When Zn4GeSiO8 (I-4) (+2% [110] uniaxial strain, lateral dimensions fixed) is calculated with r2SCAN meta-GGA, the calculated min. direct gap is 3.005 eV.
When SnZn4SiO8 (I-4) is calculated with DFT (PBEsol), the effective mass of electrons is 0.25 m₀.
When rutile VO2 (P42/mnm) is calculated with r2SCAN meta-GGA, the density of states within about 0.2 eV of the Fermi energy is 0.460 states/eV per atom, the spin polarization near the Fermi level is 100 % and the highest spin moment of any atom is 1.127 μ_B.
When a 2D sheet of Bi2Se3 is calculated with r2SCAN meta-GGA, the conduction band minimum below the vacuum level is 5.08 eV.
When 2H-GaS (-0.8% (0001) biaxial strain) is calculated with PET-OMat-S+D3(BJ) (machine-learned potential), the average volume per atom is 21.2 Å^3/atom. In the lab, unstrained GaS (P63/mmc) shows a volume of 21.57 Å³/atom (diffraction).
We ran DFT (PBE) on SnTiSr2O6 (P4/mmm) (with the lattice vectors of Ba2TiSnO6) and found that its average distance from each atom to its closest neighbor is 2.181 Å and its average distance from the Sr site to its 12 nearest neighbors is 2.899 Å.
When HfTiW2N4O4 (Cm) is calculated with PET-OMat-S (machine-learned potential) (remark: without LO-TO splitting), the top zone-centre optical mode is 885 1/cm.
When a 2D sheet of Sc2Ge2Se5 (in-plane strain: +2%, biaxial) is calculated with r²SCAN+rVV10, the calculated bandgap energy is 0.96 eV.